crystal, space group, case, theory, remark, result, measured
EuZnSbH, P4/nmm, -, r²SCAN+U, -, energy of the trivalent state above the divalent one 1.33 eV per ion; shrinkage in volume from the divalent to the trivalent state 7.1 %, -
FeIrSbO6, P-421m, -, "PBE, unrelaxed", -, mean altermagnetic splitting in PBE 0.091 eV; largest altermagnetic splitting in PBE 0.39 eV; spin polarisation of a current along its best direction in PBE 11 %; largest site moment in PBE 3.55 μB, -
Na2PS3, C2/m, -, DFT-r2SCAN, -, density 2.11 g/cm³; energy above competing phases -51 meV/atom; cohesive energy 3.41 eV/atom, -
HgMn2Rh, I4/mmm, -, DFT-r2SCAN, -, volume 15.8 Å³/atom, -
Fe4O11Sr4, P4/mmm, element: Fe, DFT-r2SCAN, -, range of the isomer shifts of ⁵⁷Fe's sites 0.47 mm/s; quadrupole splitting of ⁵⁷Fe 1.08 mm/s, -
CsI·2H2O, P4mm, -, r²SCAN+rVV10, -, density 3.21 g/cm³; energy above competing phases 32 meV/atom; cohesive energy 3.38 eV/atom, -
BiBrO2Sr, Cmcm, -, HSEsol, -, magnetic moment 0.00 μB/atom, -
MnPRb, P4/nmm, -, r²SCAN+rVV10, -, volume 24.1 Å³/atom, -
O6RbScSe2, P6_3mc, -, DFT-r2SCAN, -, volume 16.8 Å³/atom, "volume 16.57 Å³/atom (298 K, diffraction)"
CrLaO6SrTa, P2_1, -, DFT-r2SCAN, -, magnetic moment 0.00 μB/atom, -
CoFe2, I4/mcm, -, DFT-PBE, -, density 7.73 g/cm³; energy above competing phases 265 meV/atom; cohesive energy 4.74 eV/atom; states at Fermi level 1.10 per eV per atom, -
TlPdF3, Pm-3m, -, DFT-r2SCAN, -, largest atomic moment 1.46 μB; magnetisation 0.29 T, -
C5HoTa4, I4/m, -, DFT-PBE, 4f moments left out, magnetic moment 0.00 μB/atom, -
F2NbO4Sb, I2_12_12_1, -, DFT-r2SCAN, -, calculated least direct gap 3.73 eV, -
SrLaAsTe, R3m, -, r²SCAN+rVV10, -, calculated band gap 1.10 eV, -
Rh3Sn, P6_3/mmc, -, DFT-r2SCAN, -, magnetic moment 0.00 μB/atom, -
Hg3Tm, P6_3/mmc, -, DFT-r2SCAN, -, density of Tm d states at the Fermi level 1.04 per eV per Tm atom, -
InLi3O3, P-31c, -, DFT-r2SCAN, -, volume 10.0 Å³/atom, InLi3O3 (P-3c1): volume 9.91 Å³/atom (diffraction)
KC2N3, R3, -, r²SCAN+rVV10, -, magnetic moment 0.00 μB/atom, -
perovskite H3LiNi, -, -, DFT-PBE, -, bulk modulus 92 GPa, -
Nb3Zr, Fm-3m, -, DFT-PBE, -, shear modulus 18 GPa; Young's modulus 53 GPa, "Nb0.75Zr0.25 (alloy, Im-3m): Young's modulus 84.8 GPa (polycrystal, 300 K, 0.25 mm wire)"
AgB2CuS4, I-4, -, r²SCANh, -, formation energy -0.38 eV/atom, -
Ga2MgTe4, I-42m, -, r²SCAN+rVV10, -, formation energy -0.55 eV/atom, -
CoGa4MnNi3, P4/mmm, -, DFT-r2SCAN, -, formation energy -0.28 eV/atom, -